With DFT (r2SCAN), we obtain for L12 AuCu3 (Pm-3m) (-1.6% biaxial strain in the (001) plane) a crystal density of 12.46 g cm⁻³, a mean NN distance of 2.601 Å, a shortest center-to-vertex distance in the Au coordination polyhedron of 2.601 Å, a largest Au–ligand distance in the first coordination shell of 2.651 Å and a relative change in the (001) interplanar spacing of 2.191 %. With DFT-PBE, we obtain for monoclinic Ge3Si13 (Pm, no. 6) (+1.5% equibiaxial strain in (001)) a cell parameter a of 6.865 Å, a b lattice parameter of 3.967 Å, a unit-cell edge length c of 12.89 Å, a crystal density of 2.802 g cm⁻³, a mean NN distance of 2.388 Å and a shortest center-to-vertex distance in the Ge coordination polyhedron of 2.426 Å. With PET-OMat-S (machine-learned potential), we obtain for monoclinic GeSi3O8 (P2/m, no. 10) (-1.2% axial strain in the [100] direction) an atomic volume of 8 A^3/atom. With DFT-PBE, we obtain for monoclinic PtIrNi2Si4 (Pm, no. 6) an atomic volume of 14 A^3/atom. Calculations on tetragonal MnCo6Pt (P4/mmm, no. 123) (-2% axial strain in the [110] direction) with DFT-PBEsol (remark: doubtful) yield a mean strain normal to the load axis of 0.487 %. Calculations on kyanite (Al2SiO5) (P-1, no. 2) (+2% axial strain in the [001] direction) with DFT-PBE yield a largest O–ligand distance in the first coordination shell of 2.021 Å and a mean strain normal to the load axis of -0.471 %. With TPSS, we obtain for orthorhombic Hf2ZrNbO8 (Amm2, no. 38) (remark: doubtful: it includes the strain energy of another functional's geometry) an enthalpy of formation of -3.2 eV atom⁻¹. With SevenNet-0+D3(BJ) (machine-learned potential), we obtain for β-cristobalite silica (I-42d, no. 122) (+1% equibiaxial strain in (001)) an elastic strain energy of 0.309 meV per atom and a mean in-plane normal stress in the tension-positive convention of 0.344 GPa. Experimentally, unstrained Hf (P63/mmc) has a volume of 22.35 Å³/atom (diffraction). Calculations on hcp hafnium (+1.5% equibiaxial strain in (10-10)) with PET-OMAD-S (machine-learned potential) yield an atomic volume of 22 A^3/atom. Calculations on MnFe3 (C2/m) (+2% biaxial strain in the (001) plane, other dimensions held) with DFT-PBE (remark: doubtful) yield a DOS within ~0.2 eV of E_F of 1.336 states/eV per atom, a mean magnitude of the group velocity on the Fermi surface of 2.367 10⁵ m/s, a spin polarization near E_F of 5.44 %, a highest spin moment of any atom of 2.157 μ_B, an elastic strain energy of 8.472 meV per atom and a mean in-plane normal stress in the tension-positive convention of 5.686 GPa. With MACE-MPA-0 (machine-learned potential), we obtain for rhombohedral CdCuSn2O6 (R3, no. 146) (remark: without LO-TO splitting) a top zone-centre optical mode of 552 cm^-1. With GFN1-xTB (tight binding), we obtain for rhombohedral Al2PAs (R3m, no. 160) (-0.75% equibiaxial strain in (0001)) an elastic strain energy of 1.132 meV per atom and a mean in-plane normal stress in the tension-positive convention of -1.142 GPa. With optB88-vdW, we obtain for trigonal HfW4NbC6 (P3m1, no. 156) an enthalpy of formation of -0.2 eV atom⁻¹. Measurements on Ga4GeO8 (C2/m) find a = 12.169, b = 3.005, c = 9.414 Å (diffraction, on the paper's own axes). With DFT-PBE, we obtain for α-Ga4GeO8 (C2/m, no. 12) a cell parameter a of 12.43 Å, a b lattice parameter of 3.050 Å, a unit-cell edge length c of 9.533 Å, a crystal density of 5.392 g cm⁻³, a mean NN distance of 1.877 Å and a cell angle beta (conventional cell) of 125.2 °. Calculations on GeBiSb3Te7 (P3m1) with DFT (LDA) yield an atomic volume of 31 A^3/atom. Calculations on orthorhombic Th2CeO6 (Immm, no. 71) with DFT (r2SCAN) yield a largest Ce–ligand distance in the first coordination shell of 2.390 Å. Calculations on orthorhombic Ba3Ti2SnO9 (Cmmm, no. 65) (at a pressure of 10 GPa) with DFT-PBE yield an atomic volume of 13 A^3/atom. With TPSS, we obtain for tetragonal TaTiCN (P4/mmm, no. 123) (shear strain of +5.4% between the [001] and [100] directions) a DOS within ~0.2 eV of E_F of 0.345 states/eV per atom, a mean magnitude of the group velocity on the Fermi surface of 7.884 10⁵ m/s, an elastic strain energy of 14.90 meV per atom and a shearing stress of 8.594 GPa. Calculations on a 2D form of antimony trisulfide (uniaxially strained by +1.2% along a shortest lattice vector) with HSE06@PBE yield a conduction band minimum below the vacuum level of 4.9 eV. With DFT-PBEsol, we obtain for ZrWN2 (R-3m) a DOS within ~0.2 eV of E_F of 0.452 states/eV per atom and a mean magnitude of the group velocity on the Fermi surface of 6.236 10⁵ m/s. With hybrid DFT (HSE06), we obtain for RuBiO3 (Pm-3m) a magnetic moment per atom of 0.2 μ_B/atom. With DFT (LDA), we obtain for hexagonal TaNbCo3Ga (P-6m2, no. 187) a DOS within ~0.4 eV of E_F of 1.285 states/eV per atom. Calculations on orthorhombic KLaZr2O6 (Amm2, no. 38) with DFT (LDA) yield a conduction-band effective mass of 0.67 m_e. With DFT-PBE, we obtain for hexagonal Ni3Cu5In4 (P6_3/mmc, no. 194) a cell parameter a of 5.049 Å and a unit-cell edge length c of 16.08 Å. With DFT (r2SCAN), we obtain for tetragonal SrTi2SnO6 (P4/mmm, no. 123) (remark: doubtful) a directional harmonic mean hole mass ⟨1/m_h*⟩⁻¹ of 0.826 m_e. Calculations on tetragonal Cs2AuBiBr6 (P4/mmm, no. 123) (at a pressure of 1 GPa) with DFT-PBEsol yield a cell parameter a of 5.538 Å, a unit-cell edge length c of 11.26 Å, a crystal density of 5.538 g cm⁻³, a mean NN distance of 2.956 Å, a shortest center-to-vertex distance in the Au coordination polyhedron of 2.769 Å and a largest Au–ligand distance in the first coordination shell of 2.802 Å. With DFT (LDA), we obtain for W2C (P-31m) a DOS within ~0.2 eV of E_F of 0.586 states/eV per atom. Calculations on tetragonal CdZn4Se5 (I-4m2, no. 119) (-3% equibiaxial strain in (100)) with Stillinger-Weber (force field) yield an atomic volume of 23 A^3/atom. With DFT-PBE, we obtain for a 2D form of VSnSe4 (uniaxially strained by +1% along a shortest lattice vector) a DOS within ~0.2 eV of E_F of 0.479 states/eV per atom. With SevenNet-0 (machine-learned potential), we obtain for monoclinic W3MoSi8 (C2/m, no. 12) (at a pressure of 4 GPa) an atomic volume of 13 A^3/atom. Calculations on orthorhombic Ti2N2O (Cmc2_1, no. 36) (-1.5% axial strain in the [100] direction) with DFT-PBE yield a cell parameter a of 9.942 Å, a b lattice parameter of 6.098 Å, a unit-cell edge length c of 5.494 Å, a crystal density of 2.787 g cm⁻³, a mean NN distance of 1.854 Å and a shortest center-to-vertex distance in the N coordination polyhedron of 1.908 Å. Calculations on orthorhombic Tl2Ga2SeTe3 (Fmm2, no. 42) (-0.75% axial strain in the [100] direction) with HSE06@PBE (remark: doubtful: the k-points may have missed a band edge, or a crossing of bands) yield a calculated energy band gap of 0.6 eV.